First-principles data

We ran r2SCAN on B2 Ga1 P3 (P3m1, #156) and found that its unit-cell parameter a is 3.413 angstrom, its unit-cell parameter c is 8.529 angstrom, its density is 3.556 g/cm³ and its mean nearest-neighbour distance is 2.024 angstrom.
We ran HSE06 on the molybdenum nitride MoN (P6_3/mmc, #194) and found that its atomic volume is 9.8 A^3/atom. In the lab, MoN (P63mc) shows a volume of 10.01 Å³/atom (diffraction).
When wurtzite InP (P63mc) (+0.75% uniaxial strain along [1-100]) is calculated with HSE06, the theoretical lowest direct band-gap energy E_dir is 1.436 eV, the total energy per atom referenced to zero strain is 0.387 meV per atom and the uniaxial normal stress (compression negative) is 0.715 GPa. As measured, InP (P63mc) has a band gap of 1.42 eV (nanostructure, 300 K, photoluminescence).
We ran HSE06 on the calcium gold fluoride CaAuF5 (P-1, #2) and found that its theoretical bandgap is 4.54 eV.
We ran MACE-MPA-0 (machine-learned potential) on the copper gallium tin oxide CuGaSn2O6 (R3, #146) (remark: without LO-TO splitting) and found that its maximum zone-center phonon frequency (no LO-TO splitting) is 568 cm⁻¹.
When Cd2Hg2ZnS5 (R3m) is calculated with HISS+SOC, the theoretical lowest direct band-gap energy E_dir is 1.604 eV.
When the gallium selenide GaSe (C2/m, #12) is calculated with PET-OMat-S+D3(BJ) (machine-learned potential), the highest Γ-point phonon frequency of the simulation cell is 299.6 cm⁻¹.
We ran r2SCAN on the scandium indium aluminum nitride Sc6InAlN8 (R3m, #160) (remark: doubtful) and found that its lattice thermal conductivity in the c direction at 300 K is 8.453 W m-1 K-1.